Calculated properties

DFT-PBEsol predicts that orthorhombic Al3CuCo2 in Cmmm, orthorhombic has a calculated density of 6.161 g/cm³, an average nearest-neighbour interatomic distance of 2.456 Å, a cell parameter a of 4.078 Å, a lattice constant b of 12.28 Å, a lattice parameter c of 2.825 Å and a mean bond length at the Co site for 8-fold coordination of 2.468 Å.
DFT-PBEsol gives orthorhombic Ti2SrBaO6 in Pmm2, orthorhombic (superlattice with 2/2 periodicity) a calculated density of 5.651 g/cm³, an average nearest-neighbour interatomic distance of 2.068 Å, a cell parameter a of 3.926 Å, a lattice constant b of 5.584 Å, a lattice parameter c of 11.17 Å and a mean bond length at the Ba site for 12-fold coordination of 2.806 Å.
DFT-HSE06 predicts that tetragonal GaAlIr2Fe2Hf2 in P-4m2, tetragonal (superlattice with 1/1 periodicity) has a calculated density of 13.64 g/cm³, an average nearest-neighbour interatomic distance of 2.653 Å, a cell parameter a of 4.339 Å, a lattice parameter c of 6.143 Å, a mean bond length at the Ga site for 8-fold coordination of 2.666 Å and a mean bond length at the Al site for 8-fold coordination of 2.651 Å.
DFT-r2SCAN gives L12 Ni3Ge in Pm-3m, cubic a calculated density of 9.355 g/cm³, an average nearest-neighbour interatomic distance of 2.499 Å, a cell parameter a of 3.534 Å and a mean bond length at the Ge site for 12-fold coordination of 2.499 Å. Measurements on it find a = 3.56 Å (L1_2).
DFT-HSE06 predicts that trigonal Sn2GaAlBa2H2 in P3m1, trigonal (superlattice with 1/1 periodicity) has a calculated density of 5.226 g/cm³, an average nearest-neighbour interatomic distance of 2.216 Å, a cell parameter a of 4.575 Å, a lattice parameter c of 10.71 Å, a nearest-neighbor distance averaged over Al atoms of 1.726 Å and a nearest-neighbor distance averaged over Ga atoms of 1.726 Å.
DFT-r2SCAN predicts that orthorhombic BiAg2Sb in Pmma, orthorhombic (superlattice with 1/1 periodicity) has a calculated density of 9.543 g/cm³, an average nearest-neighbour interatomic distance of 2.911 Å, a cell parameter a of 5.932 Å, a lattice constant b of 4.154 Å, a lattice parameter c of 7.717 Å and a mean bond length at the Bi site for 12-fold coordination of 3.342 Å.
r²SCAN+D3(BJ) predicts that 3R-TaS2 in R3m, rhombohedral has a calculated density of 6.988 g/cm³, an average nearest-neighbour interatomic distance of 2.465 Å, a cell parameter a of 3.319 Å, a lattice parameter c of 18.31 Å and a mean bond length at the Ta site for 6-fold coordination of 2.466 Å. Measurements on it find a = 3.32, c = 17.94 Å (3-layer polytype, powder X-ray diffraction). Measurements on TaS2 (hexagonal) find a density of 6.86 g/cm³ (298 K).
DFT-r2SCAN predicts that cubic AgYMgLi in F-43m, cubic (superlattice with 1/1 periodicity) has a calculated density of 4.295 g/cm³, an average nearest-neighbour interatomic distance of 3.059 Å, a cell parameter a of 7.065 Å, a mean bond length at the Mg site for 8-fold coordination of 3.059 Å and a mean bond length at the Li site for 8-fold coordination of 3.059 Å.
DFT-r2SCAN predicts that tetragonal PbBa8GeP2 in P4/mmm, tetragonal (superlattice with 1/1 periodicity) has a calculated density of 4.746 g/cm³, an average nearest-neighbour interatomic distance of 3.404 Å, a cell parameter a of 5.632 Å, a lattice parameter c of 15.89 Å, a mean bond length at the Ge site for 8-fold coordination of 3.451 Å and a mean bond length at the Pb site for 8-fold coordination of 3.567 Å.
DFT-r2SCAN gives IrGe in Pnma a calculated density of 14.04 g/cm³, an average nearest-neighbour interatomic distance of 2.484 Å, a cell parameter a of 5.580 Å, a lattice constant b of 3.566 Å, a lattice parameter c of 6.296 Å and a mean bond length at the Ir site for 10-fold coordination of 2.725 Å. In experiments on it, a = 5.6, b = 3.494, c = 6.287 Å (295 K, powder X-ray diffraction, on the paper's own axes).
DFT-r2SCAN gives orthorhombic Bi2PbSnO4Cl2 in Amm2, orthorhombic a calculated density of 7.568 g/cm³, an average nearest-neighbour interatomic distance of 2.461 Å, a cell parameter a of 5.564 Å, a lattice constant b of 5.580 Å, a lattice parameter c of 12.42 Å and a mean bond length at the Bi site for 4-fold coordination of 2.252 Å.
DFT-HSE06 predicts that tetragonal Zn2SeS in P-4m2, tetragonal (superlattice with 1/1 periodicity) has a calculated density of 4.665 g/cm³, an average nearest-neighbour interatomic distance of 2.389 Å, a cell parameter a of 3.934 Å, a lattice parameter c of 5.561 Å, a mean bond length at the S site for 4-fold coordination of 2.369 Å and a mean bond length at the Se site for 4-fold coordination of 2.450 Å.
DFT-r2SCAN predicts that rhombohedral Al2PtIr in R-3m, rhombohedral (superlattice with 4/4 periodicity) has a calculated density of 13.16 g/cm³, an average nearest-neighbour interatomic distance of 2.587 Å, a cell parameter a of 4.279 Å, a lattice parameter c of 42.13 Å, a mean bond length at the Ir site for 8-fold coordination of 2.613 Å and a mean bond length at the Pt site for 8-fold coordination of 2.637 Å.
DFT-HSE06 gives orthorhombic HgAuCsTeSe in Aem2, orthorhombic (superlattice with 1/1 periodicity) a calculated density of 6.799 g/cm³, an average nearest-neighbour interatomic distance of 2.774 Å, a lattice constant b of 7.184 Å, a lattice parameter c of 14.40 Å, a mean bond length at the Te site for 3-fold coordination of 2.762 Å and a mean bond length at the Se site for 3-fold coordination of 2.646 Å.
DFT-r2SCAN gives trigonal BiIn4Au4Sb in P-3m1, trigonal (superlattice with 2/2 periodicity) a calculated density of 10.65 g/cm³, an average nearest-neighbour interatomic distance of 2.823 Å, a cell parameter a of 4.509 Å, a lattice parameter c of 27.93 Å, a mean bond length at the Sb site for 6-fold coordination of 2.991 Å and a mean bond length at the Bi site for 6-fold coordination of 3.078 Å.
DFT-PBEsol predicts that monoclinic Gd2RbKSe2S2 in P2/m, monoclinic (superlattice with 1/1 periodicity) has a calculated density of 4.893 g/cm³, an average nearest-neighbour interatomic distance of 2.916 Å, a cell parameter a of 7.152 Å, a lattice constant b of 4.134 Å, a lattice parameter c of 7.930 Å and a lattice angle β of the conventional cell of 106.9 degrees.
DFT-HSE06 predicts that Cs2Au2TeSe in Amm2 (1 + 1 superlattice) has a calculated density of 5.774 g/cm³, an average nearest-neighbour interatomic distance of 2.885 Å, a cell parameter a of 7.467 Å, a lattice constant b of 7.548 Å, a lattice parameter c of 8.841 Å and a mean bond length at the Te site for 2-fold coordination of 2.589 Å.
DFT-PBEsol gives tetragonal Mn2C in I4/mcm, tetragonal a calculated density of 8.141 g/cm³, an average nearest-neighbour interatomic distance of 2.068 Å, a cell parameter a of 4.727 Å, a lattice parameter c of 4.451 Å and a mean bond length at the C site for 10-fold coordination of 2.100 Å.
DFT-r2SCAN gives trigonal LiNaB2C2 in P-3m1, trigonal (superlattice with 1/1 periodicity) a calculated density of 2.463 g/cm³, an average nearest-neighbour interatomic distance of 1.899 Å, a cell parameter a of 2.774 Å, a lattice parameter c of 7.645 Å, a mean bond length at the Li site for 12-fold coordination of 2.364 Å and a mean bond length at the Na site for 12-fold coordination of 2.629 Å.
DFT-r2SCAN gives rhombohedral WLi2S3 in R-3c, rhombohedral a calculated density of 5.343 g/cm³, an average nearest-neighbour interatomic distance of 2.457 Å, a cell parameter a of 6.074 Å, a lattice parameter c of 17.15 Å and a mean bond length at the W site for 6-fold coordination of 2.435 Å.
DFT-PBEsol predicts that AuAlSn in Pmmn (2 + 2 superlattice) has a calculated density of 8.842 g/cm³, an average nearest-neighbour interatomic distance of 2.651 Å, a cell parameter a of 4.396 Å, a lattice constant b of 6.404 Å, a lattice parameter c of 9.144 Å and a mean bond length at the Al site for 4-fold coordination of 2.629 Å.
DFT-r2SCAN gives tetragonal NiSiGe in P4/nmm, tetragonal (superlattice with 1/1 periodicity) a calculated density of 6.246 g/cm³, an average nearest-neighbour interatomic distance of 2.377 Å, a cell parameter a of 3.901 Å, a lattice parameter c of 5.569 Å, a mean bond length at the Si site for 4-fold coordination of 2.336 Å and a mean bond length at the Ge site for 4-fold coordination of 2.460 Å.
DFT-HSE06 predicts that orthorhombic SnGeSi6 in P2221, orthorhombic (superlattice with 2/2 periodicity) has a calculated density of 3.407 g/cm³, an average nearest-neighbour interatomic distance of 2.392 Å, a cell parameter a of 5.606 Å, a lattice constant b of 11.18 Å, a lattice parameter c of 5.597 Å and a mean bond length at the Ge site for 4-fold coordination of 2.437 Å.
DFT-r2SCAN gives Mo2NiPt in P2/m (4 + 4 superlattice) a calculated density of 13.12 g/cm³, an average nearest-neighbour interatomic distance of 2.625 Å, a cell parameter a of 4.837 Å, a lattice constant b of 2.686 Å, a lattice parameter c of 17.36 Å and a lattice angle β of the conventional cell of 90.26 degrees.
DFT-r2SCAN gives orthorhombic CuCoF4 in Cmmm, orthorhombic (superlattice with 1/1 periodicity) a calculated density of 4.859 g/cm³, an average nearest-neighbour interatomic distance of 1.929 Å, a cell parameter a of 6.364 Å, a lattice constant b of 6.550 Å, a lattice parameter c of 3.254 Å and a mean bond length at the Cu site for 6-fold coordination of 2.036 Å.
DFT-HSE06 predicts that chalcopyrite ZnSiAs2 in I-42d has a calculated density of 4.679 g/cm³, an average nearest-neighbour interatomic distance of 2.387 Å, a cell parameter a of 5.624 Å, a lattice parameter c of 10.92 Å and a mean bond length at the As site for 4-fold coordination of 2.413 Å. In experiments on it, the density is 4.7 g/cm³ (chalcopyrite) and a = 5.606, c = 10.886 Å (chalcopyrite, 298 K).
DFT-HSE06 gives tetragonal MgSiSb2 in I-42d, tetragonal a calculated density of 4.086 g/cm³, an average nearest-neighbour interatomic distance of 2.642 Å, a cell parameter a of 6.379 Å, a lattice parameter c of 11.82 Å and a mean bond length at the Sb site for 4-fold coordination of 2.701 Å.
DFT-PBEsol gives monoclinic Sc6BC in P2/m, monoclinic (superlattice with 1/1 periodicity) a calculated density of 3.068 g/cm³, an average nearest-neighbour interatomic distance of 2.505 Å, a cell parameter a of 5.971 Å, a lattice constant b of 3.214 Å, a lattice parameter c of 8.382 Å and a lattice angle β of the conventional cell of 100.2 degrees.
DFT-PBEsol predicts that orthorhombic Ni2CoFeMn4 in Pmmm, orthorhombic (superlattice with 1/1 periodicity) (remark: doubtful) has a calculated density of 9.091 g/cm³, an average nearest-neighbour interatomic distance of 2.424 Å, a cell parameter a of 2.428 Å, a lattice constant b of 4.857 Å, a lattice parameter c of 6.998 Å and a mean bond length at the Fe site for 12-fold coordination of 2.445 Å.
DFT-PBEsol predicts that Nd2CdHg in P4/mmm (1 + 1 superlattice) has a calculated density of 9.167 g/cm³, an average nearest-neighbour interatomic distance of 3.272 Å, a cell parameter a of 3.791 Å, a lattice parameter c of 7.579 Å, a mean bond length at the Hg site for 8-fold coordination of 3.261 Å and a mean bond length at the Cd site for 8-fold coordination of 3.305 Å.
DFT-PBEsol gives ZrTiSi2 in Pmmm a calculated density of 5.123 g/cm³, an average nearest-neighbour interatomic distance of 2.695 Å, a cell parameter a of 3.762 Å, a lattice constant b of 3.860 Å, a lattice parameter c of 4.357 Å and a mean bond length at the Si site for 12-fold coordination of 2.828 Å.
DFT-r2SCAN predicts that LaAuO3 in Ama2 has a calculated density of 8.424 g/cm³, an average nearest-neighbour interatomic distance of 2.084 Å, a cell parameter a of 5.709 Å, a lattice constant b of 13.15 Å, a lattice parameter c of 4.030 Å and a mean bond length at the Au site for 4-fold coordination of 2.003 Å.